We ran r²SCAN on monoclinic Ge₄Pb₅Si₇ (Pm) and found that its volume is 26 Å³/atom.
We ran r²SCAN on orthorhombic Cd₇MgSeTe₇ (Pmm2) and found that its volume is 34 Å³/atom.
When TiCoSi (P-62m) (-4.5% biaxial strain in the (10-10) plane) is calculated with MACE-MPA-0 (machine-learned potential), the volume is 12 Å³/atom.
When triclinic C₁₇Fe₅O₁₆Pd (P1̄) is calculated with PET-OMat-S+D3(BJ) (machine-learned potential), the volume is 15 Å³/atom.
We ran vdW-DF-cx on tetragonal CdS₂Zn (P4̄m2) (biaxial ε_∥ = -1.6%, (110) plane) and found that its volume is 22 Å³/atom.
We ran r²SCAN on tetragonal Ag₄Au₃Si (P4/mmm) (pressurized to 9 GPa) and found that its volume is 16 Å³/atom.
We ran MACE-MPA-0 (machine-learned potential) on hcp Ru (P63/mmc) and found that its volume is 14 Å³/atom. In the lab, it shows a volume of 13.57 Å³/atom (diffraction).
We ran SevenNet-0+D3(BJ) (machine-learned potential) on SrLaF5 (P4/mmm) and found that its volume is 14 Å³/atom.
When MoTiTe4 (P2/m) is calculated with rev-vdW-DF2, the volume is 26 Å³/atom.
We ran PBEsol+D3(BJ) on C15 Ir₂Sc and found that its volume is 16 Å³/atom. As measured, it has a volume of 16.53 Å³/atom (diffraction).
When monoclinic STe₇W₄ (Pm) is calculated with rVV10, the volume is 26 Å³/atom.
We ran GGA-PBEsol on tr3-CaSi₂ and found that its volume is 22 Å³/atom. Experiment gives CaSi2 (P-3m1) a volume of 22.25 Å³/atom (diffraction).
We ran HSE on cubic BiO₆PbSbSr (F4̄3m) and found that its volume is 15 Å³/atom.
We ran SevenNet-l3i5 (machine-learned potential) on Cd4Zn2S3Se3 (C2/m) and found that its volume is 21 Å³/atom.
We ran r²SCAN on trigonal Ag₂CuIn₂Ni (P3m1) (biaxial ε_∥ = -1.5%, (0001) plane) and found that its volume is 16 Å³/atom.
When orthorhombic BiFNbO₇Ta (Amm2) is calculated with SevenNet-l3i5 (machine-learned potential), the volume is 13 Å³/atom.
When NiAs-type MgTe (P6₃/mmc) (-0.5% [11̄00] uniaxial strain) is calculated with r²SCAN, the volume is 26 Å³/atom. Measurements on unstrained MgTe (P63mc) find a volume of 32.42 Å³/atom (diffraction).
We ran PET-OMat-S (machine-learned potential) on ZrPtSi (P63mc) and found that its volume is 17 Å³/atom. In experiments on ZrPtSi (Pnma), the volume is 16.17 Å³/atom (295 K, diffraction).
We ran r2SCAN+D3(BJ)-ATM on alpha-Mg₂O₇V₂ (-2% [010] uniaxial strain) and found that its volume is 11 Å³/atom. Experimentally, unstrained Mg2O7V2 (P21/c) has a volume of 11.74 Å³/atom (diffraction).
When hexagonal B₆Cr₂Sc (P6/mmm) is calculated with GGA-PBEsol, the volume is 8 Å³/atom.
When LuCu6Se8 (Fm-3m) is calculated with r²SCAN, the volume is 26 Å³/atom.
When PuTl3 (Pm-3m) is calculated with DFT-LDA, the volume is 25 Å³/atom.
We ran PET-OMat-S (machine-learned potential) on trigonal Ir₃MoSi₅ (P3m1) and found that its volume is 16 Å³/atom.
We ran r2SCAN+rVV10 on monoclinic S₃Se₅Sn₄ (Pm) and found that its volume is 25 Å³/atom.